Calculated properties

ScHf in Pmma / r2SCAN, from the Fermi surface / average plasma frequency: 3.04 eV
HfZrPt6 in P6_3/mmc / r2SCAN, from the Fermi surface / average plasma frequency: 2.12 eV
Hf5N2 in R-3m / r2SCAN, from the Fermi surface / average plasma frequency: 3.47 eV
MoNi3 in Pmmn / r2SCAN, from the Fermi surface / average plasma frequency: 3.90 eV
ScMo in Pm-3m / r2SCAN, from the Fermi surface / average plasma frequency: 5.93 eV
C49 HfSi2 / r2SCAN+rVV10, from the Fermi surface / average plasma frequency: 3.90 eV; vs lab value: plasma energy = 1.5 eV (Drude parameters from optical data collated by Nava et al.)
Ba8Nb7O24 in P3m1 / r2SCAN, from the Fermi surface / average plasma frequency: 1.01 eV
Ni2Ge in P6_3/mmc / r2SCAN, from the Fermi surface / average plasma frequency: 5.26 eV
LuGe2 in Cmcm / r2SCAN, from the Fermi surface / average plasma frequency: 5.72 eV
TiC in Pm-3m / r2SCAN, from the Fermi surface / average plasma frequency: 6.32 eV
C14 HfAl2 in P63/mmc / r2SCAN, from the Fermi surface / average plasma frequency: 2.14 eV
L10 MnAl / r2SCAN, from the Fermi surface / average plasma frequency: 4.14 eV
Ta2Rh3Ge in P63/mmc / r2SCAN, from the Fermi surface / average plasma frequency: 3.41 eV
Hf3C2N in P-3m1 / r2SCAN, from the Fermi surface / average plasma frequency: 5.50 eV
Sc2InS in P6_3/mmc / r2SCAN, from the Fermi surface / average plasma frequency: 3.33 eV
Sb4AsSe7 in P-3m1 / r2SCAN, from the Fermi surface / average plasma frequency: 2.20 eV
GeTe2 in P-3m1 / r2SCAN+D4, from the Fermi surface / average plasma frequency: 8.10 eV
O1-LiTiS2 / r2SCAN+rVV10, from the Fermi surface / average plasma frequency: 2.53 eV
Nb2AlB6 in P6/mmm / r2SCAN+rVV10, from the Fermi surface / average plasma frequency: 5.69 eV
Sr4RuPd in C2/c / r2SCAN, from the Fermi surface / average plasma frequency: 2.13 eV
NbAu3 in I4/mmm / r2SCAN+rVV10, from the Fermi surface / average plasma frequency: 4.14 eV
Mo3S3Br in R-3 / r2SCAN+rVV10, from the Fermi surface / average plasma frequency: 1.61 eV
TlIn4 in I4/m / r2SCAN+rVV10, from the Fermi surface / average plasma frequency: 8.85 eV
Ta4Ru in I4/m / r2SCAN, from the Fermi surface / average plasma frequency: 5.13 eV
MgRhP in P2_13 / r2SCAN, from the Fermi surface / average plasma frequency: 2.87 eV
HfMo2 in Fd-3m / r2SCAN, from the Fermi surface / average plasma frequency: 5.13 eV
NiRh2S4 in Fd-3m / r2SCAN, from the Fermi surface / average plasma frequency: 2.12 eV
LiY4Ni3 in I4/mmm / r2SCAN, from the Fermi surface / average plasma frequency: 4.00 eV
MgAg5Au4 in P-1 / r2SCAN, from the Fermi surface / average plasma frequency: 7.51 eV
SnSe3 in P2_1/m / r2SCAN+rVV10, from the Fermi surface / average plasma frequency: 1.33 eV
MnP-type PtGe in Pnma / r2SCAN, from the Fermi surface / average plasma frequency: 4.51 eV
SrCa2Rh in Pnma / r2SCAN, from the Fermi surface / average plasma frequency: 2.47 eV